First-principles data

GGA-PBEsol predicts that ordered Cd0.5Hg0.5Te (space group P3m1, #156) has a softest optical mode frequency at q = 0 (negative if unstable) of 21.54 1/cm.
As measured, CuCl (P63mc) has a volume of 21.25 Å³/atom (diffraction). DFT-LDA predicts that wurtzite CuCl (space group P6_3mc, #186) has a volume per atom of 18.1 Å³/atom.
In the lab, AuSn2 (Pbca) shows a volume of 23.88 Å³/atom (diffraction). GGA-PBEsol gives AuSn2 (space group Fm-3m, #225) a volume per atom of 24.8 Å³/atom.
GGA-PBEsol gives CuZr (space group R-3m, #166) a ΔHf of 0.19 eV atom⁻¹.
GGA-PBE gives MoNi4 (space group I4/m, #87) (ε_biax = +1.5% in the (001) plane, all other strains zero) a mean nearest-neighbour distance of 2.559 Å, a shortest Ni nearest-neighbour distance of 2.559 Å and a largest Ni–ligand distance in the first coordination shell of 2.602 Å.
PBE+D3(BJ) gives S (space group Pbam, #55) (ε = +2% along [001], all other strain components zero) a N(E) within ~0.2 eV of EF of 0.514 states/eV per atom, an average Fermi velocity of 6.991 10⁵ m/s and a stress along the uniaxial loading direction (positive for tension) of 4.529 GPa.
GGA-PBEsol predicts that Mg2ZnO3 (space group P-3m1) (-0.75% biaxial strain in the (0001) plane) has a volume per atom of 9.4 Å³/atom.
AM05 gives Au3Sn (space group P-6m2) (at 2.5 GPa) a calculated E_gap of 0.00 eV.